* LaRhGa(101̄0) surface in P6̄2m, #189, 12.3 Å film: DFT (r2SCAN) D(E) averaged from about 0.2 eV below to about 0.2 eV above E_F 0.720 states/eV per atom
* YFe₄Ge₂, thin film exposing the (100) face, about 7 Å thick, with Sn for the outermost Ge: hybrid DFT (HSE06) net magnetic moment μ 1.60 μB per atom
* Mg₂PdAu₄Zn in P4/mmm, #123, substitutional gallium impurity at the gold site, 1 in 16: DFT (r2SCAN) substitutional energy 0.21 eV
* LaGdCd₆ in P6̄m2, #187: MACE-MPA-0 (machine-learned potential) GdCd₃–LaCd₃ mixing energy (P63/mmc endmembers as reference) 5.396 meV per atom
* HfNi4Al3 in P4/mmm, neutral Hf vacancy, 32-atom cell: HISS D(E) averaged from about 0.4 eV below to about 0.4 eV above E_F 0.373 states/eV per atom
* aluminium niobate in P2/c, #13: DFT (LDA) (remark: doubtful: it includes the strain energy of another functional's geometry) ΔE_f -3.26 eV atom⁻¹
* Al₂BP₂As(100) surface in I4̄m2, #119, 5.5 Å film: hybrid DFT (HSE06) (remark: doubtful) workfunction 5.40 eV
* chalcopyrite zinc tin arsenide, substitutional tungsten impurity at the zinc site, 1 in 8: hybrid DFT (HSE06) theoretical highest occupied to lowest unoccupied eigenvalue gap 0.000 eV
* NiWO4 in P21/c: DFT (PBEsol) volume 10.6 Å3/atom [lab value: NiWO4 (P2/c): volume 10.65 Å³/atom (diffraction)]
* BaZn₂Si₂(100) surface in I4/mmm, #139, 4.4 Å film: HISS+SOC D(E) averaged from about 0.2 eV below to about 0.2 eV above E_F 0.210 states/eV per atom
* ordered In₀.₁₂₅Al₀.₈₇₅P₀.₃₇₅As₀.₆₂₅ in Cm, #8, neutral phosphorus vacancy (next to 2 Al and 2 In), 48-atom cell, from the pure elements: r²SCAN+D3(BJ) (remark: doubtful: it includes the strain energy of another functional's geometry) E_form 3.66 eV
* CdHgAs4 in F222: DFT (r2SCAN) volume 25.8 Å3/atom
* KNa₂VO₄ in I4̄2m, #121: hybrid DFT (HSE06) theoretical E_g^dir 5.665 eV, hole conductivity effective mass (directional harmonic mean) 3.979 m_e
* Hf₃Ti₄TaN₈ in R3̄m, #166: hybrid DFT (HSE06) D(E) averaged from about 0.4 eV below to about 0.4 eV above E_F 0.323 states/eV per atom
* Fr₂NiCl₆(110) surface in Fm3̄m, #225, 7.3 Å film: r²SCAN+rVV10 valence band maximum below the vacuum level 6.94 eV
* Sc₃Sb₂Te in P6₃/mmc, #194: MS-B86bl D(E) averaged from about 0.4 eV below to about 0.4 eV above E_F 0.381 states/eV per atom
* ordered NbWS₁.₅Se₂.₅ in Pm, #6, neutral selenium vacancy (site 3 of 5), 24-atom cell: HSE06+D3(BJ) D(E) averaged from about 0.4 eV below to about 0.4 eV above E_F 0.281 states/eV per atom
* FeIr₃ in Pm3̄m, #221: SCAN+rVV10 D(E) averaged from about 0.4 eV below to about 0.4 eV above E_F 0.881 states/eV per atom, degree of spin polarisation around E_F 31.02 %, largest on-site spin moment 3.133 Bohr magnetons
* Lu₂GeTe in I4̄2d, #122: OFR2 volume 34.5 Å3/atom
* CaCu₂Al(112̄0) surface in R3m, #160, 6.3 Å film: DFT (r2SCAN) D(E) averaged from about 0.2 eV below to about 0.2 eV above E_F 0.486 states/eV per atom
* La₆In₂Sb, thin film exposing the (101̄0) face, about 8 Å thick (on the ordered crystal's own axes), with Al for the outermost In: hybrid DFT (HSE06) workfunction 3.05 eV
* MnPd₁₀ in C2/m, #12: DFT (PBEsol) lattice parameter along the a axis 13.94 Å, b 3.866 Å, lattice parameter c 6.116 Å, theoretical density 11.69 g cm⁻³, average nearest-neighbor distance ⟨d_NN⟩ 2.705 Å, lattice angle β of the conventional cell 105.3 deg
* sodium peroxide(010) surface in Immm, #71, 12.1 Å film: DFT (r2SCAN) valence band maximum below the vacuum level 4.03 eV
* ordered Cd₀.₄Hg₀.₄Zn₀.₂S in F222, #22, substitutional lithium impurity at the mercury site, 1 in 6: r²SCAN+D3(BJ) substitutional energy -1.02 eV